Lu2SbTe (R3m), on the lattice of Y2SbTe by rSCAN => theoretical energy band gap 0.00 eV
ZnCd₂Al₃Bi₃Te₃ (#8) by r²SCAN => ρ 5.884 g/cm³, mean nearest-neighbour distance 2.717 angstrom, cell length a 7.804 angstrom, unit-cell edge length b 13.53 angstrom, c-axis length 7.827 angstrom, interaxial angle β in the conventional cell 109.4 °
Ba₅SrO₂S₄ (#12) by HSE => ρ 4.674 g/cm³, mean nearest-neighbour distance 2.939 angstrom, cell length a 22.33 angstrom, unit-cell edge length b 4.254 angstrom, c-axis length 7.408 angstrom, interaxial angle β in the conventional cell 109.3 °
Sr₂Ag₂AsPO₈ (#38), +2% uniaxial strain along [010] by HSE => theoretical E_g (direct) 4.257 eV
Co₂TaSi₂ (#139) by GGA-PBEsol => electron-phonon resistivity at 300 K 13.3 micro-ohm cm
2H-tungsten diselenide (#194), -1% uniaxial strain along [11-20] by HSEsol => theoretical E_g (direct) 1.983 eV; vs expt.: unstrained WSe2 (2H, P63/mmc): smallest direct gap 1.78 eV (single crystal, 117 K, A exciton series limit, n = 2 to 5, thickness above 200 nm, exciton absorption series)
Y₂TiInN (#123), on the lattice of Y2HfInN by HSE12s => highest spin magnetic moment among all atomic sites 1.113 μB
MnOsAl (#129), -1% uniaxial strain along [100] by PET-OMat-S (machine-learned potential) => volume per atom 12.8 Å³ per atom
dimolybdenum boride (#162) by HSE => bulk elastic modulus 280 GPa; vs expt.: Mo2B (I4/mcm): bulk modulus 310 GPa (powder, XRD in a diamond anvil cell to 40 GPa)
B3 beryllium sulphide, -1% biaxial strain in the (110) plane by GGA-PBEsol => lowest optical-branch frequency at the BZ center (negative for an imaginary mode) 581.5 cm⁻¹, directionally averaged lattice thermal conductivity κ_L at room temperature 201.2 W/m-K, lattice thermal conductivity (κ_xx + κ_yy + κ_zz)/3 at room temperature with one isotope per element 225.6 W/m-K
YPd₂Al (#194), at 12 GPa by r²SCAN+SOC => volume per atom 17.1 Å³ per atom
AlB₄N₅ (#119), at 2.5 GPa by GGA-PBEsol => volume per atom 6.6 Å³ per atom
Ni2SiO4 (Fd-3m), +3% biaxial strain in the (111) plane by r²SCAN (remark: without LO-TO splitting) => maximum zone-center phonon frequency (no LO-TO splitting) 814 cm⁻¹; vs expt.: unstrained Ni2SiO4 (Fd-3m): highest zone-centre phonon 848 cm⁻¹ (Raman)
MnFeNiGa (#216) by GGA-PBEsol => volume per atom 11.4 Å³ per atom
YCoAl₂ (#63) by r²SCAN => distance from aluminum to the furthest atom in its first coordination sphere 2.763 angstrom
Rh2AlSi2 (P-3m1) by optB86b-vdW => density of states N(E) averaged over approximately E_F ± 0.2 eV 0.223 states/eV per atom